Calculations on a (010)-oriented surface of AlO$_8$ScTa$_2$ (Cmmm) (10.1 Å slab) with DFT (PBEsol) yield an electron affinity of 4.90 eV. With hybrid DFT (HSE06), we obtain for Co$_2$Ge$_3$O$_8$ (C2/m) (remark: doubtful: two programs disagree under PBEsol) a calculated E$_g$ of 3.62 eV. With hybrid DFT (HSE06), we obtain for the (010) surface of Ni7In3 (C2/m) (7.6 Å film) (remark: doubtful: it includes the strain energy of another functional's geometry) a surface energy per unit area of 1.64 J m⁻². With DFT (PBEsol), we obtain for the (001) surface of ScFe4P2 (P42/mnm) (3.5 Å film) a magnetic moment of 1.45 μB per atom. Calculations on awaruite (FeNi$_3$) with HISS yield an electronic density of states near the Fermi level (within about 0.4 eV) of 0.158 states/eV per atom, a spin polarisation in the vicinity of the Fermi level of 28.86 % and a largest single-site spin moment (m$_{max}$) of 3.621 μB. Experiment gives it an ordered moment of 2.97 μB (for Fe, neutron diffraction). With DFT (PBEsol), we obtain for Cl$_4$I$_2$TeTl$_2$ (I4/m) a calculated E$_g$ of 1.83 eV. Calculations on niobium incorporated on the vanadium sublattice (15-fold site) in CV$_3$ (Cmcm) (substituted fraction x = 1/18) with DFT (PBEsol) yield an electronic density of states near the Fermi level (within about 0.4 eV) of 0.570 states/eV per atom. Calculations on a slab model of the (11-20) surface of BrCuO$_2$ (with a thickness of about 9 Å, orientation given in the ordered crystal's own axes) with hybrid DFT (HSE06) yield an electronic density of states near the Fermi level (within about 0.2 eV) of 0.264 states/eV per atom, a spin polarisation in the vicinity of the Fermi level of 9.47 % and a largest single-site spin moment (m$_{max}$) of 0.944 μB. With PET-OMAD-S (machine-learned potential), we obtain for a (100)-oriented surface of CuP$_2$Zr (P4/nmm) (7.1 Å slab) a surface energy per unit area of 1.56 J m⁻². With Stillinger-Weber (force field), we obtain for a (110)-oriented surface of ordered CdS$_{0.75}$Se$_{0.25}$ (Pmn2$_1$) (10.9 Å slab) a surface energy per unit area of 0.86 J m⁻². With DFT (PBEsol), we obtain for GaInMgO$_6$Zn$_2$ (Pm) a directionally averaged hole effective mass (harmonic mean) of 0.857 mₑ and a mixing energy relative to MgZn$_2$In$_2$O$_6$ and MgZn$_2$Ga$_2$O$_6$ in the R3m structure of 0.802 meV/atom. Calculations on iodine incorporated on the selenium sublattice (site 3 of 4) in a sheet of PtSSe (substituted fraction x = 1/12) with PET-OMat-S (machine-learned potential) yield a substitution energy E$_{sub}$ of 0.72 eV.